{"formula": "ordered Cd0.6Hg0.4Te", "sg": "R3m", "xc": "r2SCAN", "mass per unit volume [g/cm3]": 6.465, "average distance from each atom to its closest neighbor [Å]": 2.840, "a-axis length [Å]": 4.644, "lattice parameter c [Å]": 56.78, "average distance from the Te site to its 4 nearest neighbors [Å]": 2.842}
{"formula": "Br2 Cd1 Ge2 O2", "sg": "C2/m", "xc": "r²SCAN+rVV10", "mass per unit volume [g/cm3]": 5.177, "average distance from each atom to its closest neighbor [Å]": 2.203, "a-axis length [Å]": 12.47, "cell length b [Å]": 3.621, "lattice parameter c [Å]": 7.935, "conventional unit cell angle β [deg]": 126.4}
{"formula": "WPt3In2 intermetallic", "sg": "P4/mmm", "xc": "r2SCAN", "mass per unit volume [g/cm3]": 16.46, "average distance from each atom to its closest neighbor [Å]": 2.823, "a-axis length [Å]": 2.912, "lattice parameter c [Å]": 11.88, "average distance from the Pt site to its 12 nearest neighbors [Å]": 2.876}
{"formula": "ordered Sn0.5Ge2.5N4", "sg": "F-43m", "case": "biaxial ε_∥ = +1.6%, (001) plane", "xc": "r2SCAN", "mass per unit volume [g/cm3]": 6.619, "average distance from each atom to its closest neighbor [Å]": 1.961, "minimum first-shell coordination distance d_min of Sn [Å]": 2.030, "maximum first-shell Sn–neighbour separation r_max [Å]": 2.030, "lattice strain perpendicular to the (001) planes [%]": -1.557}
{"formula": "Nb3Rh intermetallic", "sg": "Pm-3n", "xc": "r2SCAN", "mass per unit volume [g/cm3]": 9.304, "average distance from each atom to its closest neighbor [Å]": 2.649, "a-axis length [Å]": 5.145, "average distance from Rh to its 12 nearest neighbors [Å]": 2.876, "experimental value": "a = 5.132 Å"}
{"formula": "rock-salt GaAs", "sg": "Fm-3m", "xc": "PBEsol", "mass per unit volume [g/cm3]": 6.431, "average distance from each atom to its closest neighbor [Å]": 2.653, "a-axis length [Å]": 5.306, "shortest Ga–X distance (X any atom) [Å]": 2.653, "experimental value": "GaAs (zincblende, F-43m): density = 5.31 g/cm³ (300 K)"}
{"formula": "Al3 P1 Sb2", "sg": "P3m1", "xc": "r2SCAN", "mass per unit volume [g/cm3]": 3.739, "average distance from each atom to its closest neighbor [Å]": 2.529, "a-axis length [Å]": 4.190, "lattice parameter c [Å]": 20.76, "average distance from the Al site to its 4 nearest neighbors [Å]": 2.579}
{"formula": "Na1 S1 Sc1 Se1", "sg": "R3m", "xc": "HSE06", "mass per unit volume [g/cm3]": 3.097, "average distance from each atom to its closest neighbor [Å]": 2.645, "a-axis length [Å]": 3.870, "lattice parameter c [Å]": 22.20, "average distance from the Na site to its 4 nearest neighbors [Å]": 2.834}
{"formula": "Mg10GdY intermetallic", "sg": "C2/m", "xc": "PBEsol", "mass per unit volume [g/cm3]": 2.804, "average distance from each atom to its closest neighbor [Å]": 3.140, "a-axis length [Å]": 9.165, "cell length b [Å]": 9.526, "lattice parameter c [Å]": 7.016, "conventional unit cell angle β [deg]": 108.9}
{"formula": "barium gallium indium sulfide (BaGaInS4)", "sg": "P4/nbm", "xc": "r2SCAN", "mass per unit volume [g/cm3]": 3.968, "average distance from each atom to its closest neighbor [Å]": 2.487, "a-axis length [Å]": 7.775, "lattice parameter c [Å]": 6.231, "average distance from the Ba site to its 8 nearest neighbors [Å]": 3.347}
{"formula": "Zr3Ir6Fe2Co", "sg": "C2/m", "xc": "PBEsol", "mass per unit volume [g/cm3]": 15.18, "average distance from each atom to its closest neighbor [Å]": 2.705, "a-axis length [Å]": 9.417, "cell length b [Å]": 5.529, "lattice parameter c [Å]": 6.717, "conventional unit cell angle β [deg]": 91.52}
{"formula": "cesium potassium palladium silicide (CsKPdSi2)", "sg": "P-6m2", "xc": "HSE06", "mass per unit volume [g/cm3]": 2.662, "average distance from each atom to its closest neighbor [Å]": 2.718, "a-axis length [Å]": 5.997, "lattice parameter c [Å]": 6.702, "Si-site bond distance averaged over the first neighbor shell [Å]": 2.105}
{"formula": "rubidium thallium tantalum oxide (RbTl2TaO4)", "sg": "Cm", "xc": "HSE06", "mass per unit volume [g/cm3]": 6.618, "average distance from each atom to its closest neighbor [Å]": 2.124, "a-axis length [Å]": 10.75, "cell length b [Å]": 6.537, "lattice parameter c [Å]": 6.163, "conventional unit cell angle β [deg]": 121.1}
{"formula": "ordered In0.875Al0.125N", "sg": "P3m1", "xc": "r2SCAN", "mass per unit volume [g/cm3]": 6.550, "average distance from each atom to its closest neighbor [Å]": 2.105, "a-axis length [Å]": 3.490, "lattice parameter c [Å]": 22.66, "average distance from the In site to its 4 nearest neighbors [Å]": 2.150}
{"formula": "SrCaPb2TeSe3", "sg": "Pm", "xc": "HSE06", "mass per unit volume [g/cm3]": 6.131, "average distance from each atom to its closest neighbor [Å]": 3.067, "a-axis length [Å]": 7.643, "cell length b [Å]": 4.422, "lattice parameter c [Å]": 7.690, "conventional unit cell angle β [deg]": 109.1}
{"formula": "barium copper phosphide (Ba2Cu3P)", "sg": "Pmm2", "xc": "r2SCAN", "mass per unit volume [g/cm3]": 5.728, "average distance from each atom to its closest neighbor [Å]": 2.706, "a-axis length [Å]": 4.190, "cell length b [Å]": 4.591, "lattice parameter c [Å]": 7.479, "Cu-site bond distance averaged over the first neighbor shell [Å]": 2.459}